Computed values

cubic GaAs (space group Pa-3), using the InAs cell parameters by PET-OMat-S+D3(BJ) (machine-learned potential) → shear modulus (Hill average) 28.48 GPa, Young's modulus (Hill average) 57.91 GPa, elastic constant C11 60.82 GPa, elastic constant C12 -0.46 GPa, elastic constant C44 27.13 GPa, Poisson's ratio (Hill average) 0.017 [observed: unstrained GaAs (F-43m): shear modulus 46.6 GPa, Young's modulus 116 GPa, Poisson's ratio 0.24]
hexagonal LaRu3SiSb (space group P-6m2) by SCAN → density of states within about 0.2 eV of the Fermi level 0.767 states/eV per atom
WSeTe, 2D slab by DFT (LDA) (remark: doubtful) → electron affinity 4.10 eV
ZrN (space group P63/mmc), +1% uniaxial strain along [0001] by DFT (r2SCAN) → volume 12.1 Å³ per atom [observed: unstrained ZrN (Fm-3m): volume 11.99 Å³/atom (diffraction)]
cubic LaAlO3 by DFT-PBE → energy of formation -3.27 eV per atom [observed: La2Al2O6 (R-3c): formation enthalpy -3588 kJ/mol (298 K)]
orthorhombic TaMo3S8 (space group Pmm2), [001] axis strained uniaxially by -0.8% by r2SCAN+D3(BJ) → volume 18.1 Å³ per atom
Au2Bi (space group P63/mmc), at 0.5 GPa by WC → density of states within about 0.2 eV of the Fermi level 0.367 states/eV per atom
monoclinic SnCO4 (space group P2_1) by DFT-PBEsol → volume 11.4 Å³ per atom
rhombohedral CuMgSe2 (space group R3m), [0001] axis strained uniaxially by +1% by RPBE → density of states within about 0.2 eV of the Fermi level 0.718 states/eV per atom, mean Fermi velocity 2.996 10⁵ m/s, energy relative to the unstrained cell 0.324 meV/atom, uniaxial stress, positive in tension 0.482 GPa
trigonal WSSe (space group P3m1) by rev-vdW-DF2 (remark: doubtful) → mean electron mass 0.59 electron masses
trigonal SnC5Si2 (space group P3m1) by GFN1-xTB (tight binding) → volume 10.7 Å³ per atom
tetragonal BiAsO4 (space group I4_1/a), +2% biaxial strain parallel to (001) by PET-MAD-S 1.6+D3(BJ) (machine-learned potential) → volume 12.8 Å³ per atom [observed: unstrained BiAsO4 (I41/a): volume 12.58 Å³/atom (diffraction)]
monoclinic ordered Hg0.125Zn0.875Se0.125Te0.875 (space group Pm) by DFT (r2SCAN) → lattice constant a 7.478 Å, lattice constant b 4.314 Å, lattice constant c 14.20 Å, density 5.910 g/cm³, mean distance to the nearest neighbour 2.618 Å, β of the conventional cell 90.04 °
monoclinic ordered In0.5Ga0.5P (space group Cm) by DFT-PBEsol → lattice constant a 6.915 Å, lattice constant b 12.02 Å, lattice constant c 6.902 Å, density 4.532 g/cm³, mean distance to the nearest neighbour 2.400 Å, β of the conventional cell 109.1 °
WS2 (space group P63/mmc), +0.8% biaxial strain in the (0001) plane by PBE+D3(BJ) → volume 17.6 Å³ per atom [observed: unstrained WS2 (P63/mmc): volume 17.68 Å³/atom (diffraction)]
monoclinic HfO2, +2.4% biaxial strain parallel to (001), zero out-of-plane strain by HSE06@PBE → calculated smallest direct gap 5.932 eV [observed: unstrained HfO2 (monoclinic, P21/c): smallest direct gap 5.61 eV (powder, 300 K, diffuse reflectance)]
Hf2ZrSe3Te3 (space group P3m1) by PBE+D3(BJ) → lattice constant a 3.800 Å, lattice constant c 19.12 Å, density 7.418 g/cm³, mean distance to the nearest neighbour 2.740 Å, shortest distance from Te to its first shell of neighbours 2.882 Å, longest distance from Te to its first shell of neighbours 2.902 Å
hexagonal Mo4AlC3 (space group P6_3/mmc), [11-20] axis strained uniaxially by -3% by PET-OMAD-S (machine-learned potential) → energy relative to the unstrained cell 7.010 meV/atom, uniaxial stress, positive in tension -6.077 GPa
trigonal In5AlP5As (space group P3m1), [1-100] axis strained uniaxially by +2.4% by PET-OMAD-S (machine-learned potential) → volume 25.2 Å³ per atom
NiHfO3 (space group R-3) by DFT-PBE → shear modulus (Hill average) 65.19 GPa, Young's modulus (Hill average) 172.2 GPa, elastic constant C11 272.4 GPa, elastic constant C12 156.0 GPa, elastic constant C13 97.71 GPa, elastic constant C33 218.9 GPa
Bi4OSe5, 2D slab by PBE0@PBE (remark: doubtful) → ionization potential 6.42 eV
cristobalite-type BAsO4, +3% biaxial strain parallel to (001) by PBE+D3(BJ) → energy relative to the unstrained cell 4.174 meV/atom, mean in-plane stress, positive in tension 1.887 GPa
monoclinic K2MgHfO4 (space group C2/m), [001] axis strained uniaxially by +2% by GLLB-SC (remark: doubtful) → hole mass (harmonic mean over directions) 2.463 m_e
monoclinic LuSc5Ta2O14 (space group C2) by DFT-PBEsol → shortest distance from O to its first shell of neighbours 1.896 Å, longest distance from O to its first shell of neighbours 2.307 Å
In5AlP6 (space group P-4m2), at 3 GPa by SCAN → calculated smallest direct gap 1.550 eV
tetragonal LaGa3Te4 (space group I422) by PET-OMat-S (machine-learned potential) (remark: without LO-TO splitting) → top optical phonon 171 cm⁻¹
h-BN by GW (G0W0 from PBE) → calculated band gap 4.87 eV [observed: band gap 5.97 eV (hexagonal, bulk)]
NiMo3 (space group P2/m) by AM05 → volume 14.2 Å³ per atom
TaNbC (space group P3m1), +1.5% biaxial strain in the (11-20) plane by DFT-PBEsol (remark: doubtful) → mean Fermi velocity 2.766 10⁵ m/s
tetragonal ordered PbHf0.5Ti0.5O3 (space group I4mm) by DFT (r2SCAN) → volume 13.4 Å³ per atom
phase III Na2SO4 by DFT (r2SCAN) → mean electron mass 0.52 electron masses
hexagonal ordered Ge0.5Si0.5O2 (space group P6_3) by SCAN → hole mass (harmonic mean over directions) 2.117 m_e